{"formula": "ThMg₂", "sg": "#227", "xc": "DFT (r2SCAN)", "volume per atom [Å³/atom]": 26.1, "experiment": "volume 26.23 Å³/atom (diffraction)"}
{"formula": "RaBaPb", "sg": "#6", "xc": "hybrid DFT (HSE06)", "calculated lowest direct bandgap [eV]": 0.19}
{"formula": "Ba₃La₂Ge₃", "sg": "#193", "xc": "DFT (r2SCAN)", "crystal density [g/cc]": 5.34, "energy above the convex hull of competing phases [meV/atom]": 148, "cohesive energy per atom [eV atom⁻¹]": 3.84, "electronic DOS g(E_F) [per eV per atom]": 0.16}
{"formula": "TlCoTi₂O₆", "sg": "#162", "xc": "DFT (r2SCAN)", "ΔE_f [eV atom⁻¹]": -2.39}
{"formula": "EuW₂Si₂N", "sg": "#123", "xc": "DFT (r2SCAN)", "magnetic moment per atom [μB/atom]": 1.11}
{"formula": "LiMnH₃", "sg": "#161", "xc": "DFT (r2SCAN)", "crystal density [g/cc]": 2.46, "energy above the convex hull of competing phases [meV/atom]": 50, "cohesive energy per atom [eV atom⁻¹]": 2.54}
{"formula": "La₂Ti₂SiO₉", "sg": "#12", "xc": "DFT (r2SCAN)", "crystal density [g/cc]": 5.18, "energy above the convex hull of competing phases [meV/atom]": -6, "cohesive energy per atom [eV atom⁻¹]": 6.91}
{"formula": "Cs₂FeCrBr₆", "sg": "#9", "xc": "r2SCAN+U+rVV10", "crystal density [g/cc]": 4.57}
{"formula": "Hf₆Pt₁₆Si₇", "sg": "#225", "xc": "DFT (r2SCAN)", "magnetic moment per atom [μB/atom]": 0.00}
{"formula": "SrMn₂O₄", "sg": "#13", "xc": "r2SCAN+U+rVV10", "largest local moment [μ_B]": 3.29, "saturation magnetization [T]": 0.00, "lowest energy among non-FM spin configurations, referenced to FM [meV per magnetic atom]": -55}
{"formula": "Tl2VI4", "sg": "Pbam", "xc": "DFT (PBE)", "volume per atom [Å³/atom]": 41.9}
{"formula": "BiGaO₃", "sg": "#8", "case": "compare: mixture", "xc": "RPBE against the same mixture", "RPBE energy relative to the mixture of competing phases [meV/atom]": 38}
{"formula": "AuNbI₆", "sg": "#15", "xc": "hybrid DFT (HSE06)", "calculated lowest direct bandgap [eV]": 1.38}
{"formula": "Ca2Ni3Ga", "sg": "C2/m", "xc": "DFT (r2SCAN)", "crystal density [g/cc]": 5.62, "energy above the convex hull of competing phases [meV/atom]": 35, "cohesive energy per atom [eV atom⁻¹]": 3.76, "electronic DOS g(E_F) [per eV per atom]": 0.55}
{"formula": "rubidium hexafluorosilicate", "sg": "#225", "xc": "r2SCAN+rVV10, Reuss's bound at 300 K", "r2SCAN-calculated K_Reuss at 300 K [GPa]": 20.4}
{"formula": "Ba₄SbI₅", "sg": "#71", "xc": "r2SCAN+rVV10", "crystal density [g/cc]": 4.52, "cohesive energy per atom [eV atom⁻¹]": 3.74}
{"formula": "BeSiBN₃", "sg": "#9", "xc": "DFT (r2SCAN)", "calculated band gap [eV]": 5.63}
{"formula": "MgBe₂S₄", "sg": "#58", "case": "compare: mixture", "xc": "BEEF-vdW against the same mixture", "ΔE vs. competing-phase mixture (BEEF-vdW) [meV/atom]": 51}
{"formula": "Mo₃TlSb₃", "sg": "#176", "case": "NSP calculation", "xc": "r2SCAN+rVV10", "volume per atom [Å³/atom]": 25.1}
{"formula": "cobalt tetraphosphide", "sg": "#14", "xc": "DFT (r2SCAN)", "ΔE_f [eV atom⁻¹]": -0.30}
{"formula": "(H₂O₂)(Cl₂)₂", "sg": "#14", "xc": "r2SCAN+D4", "crystal density [g/cc]": 1.90}
{"formula": "RbTa(BO3)2", "sg": "R-3m", "xc": "DFT (r2SCAN)", "volume per atom [Å³/atom]": 13.2}
{"formula": "Bi2ThO4F2", "sg": "C2/m", "xc": "hybrid DFT (HSE06)", "calculated band gap [eV]": 3.80}
{"formula": "lead manganite", "sg": "#227", "xc": "r2SCAN+rVV10", "crystal density [g/cc]": 8.47, "energy above the convex hull of competing phases [meV/atom]": 144, "cohesive energy per atom [eV atom⁻¹]": 4.68, "electronic DOS g(E_F) [per eV per atom]": 0.56}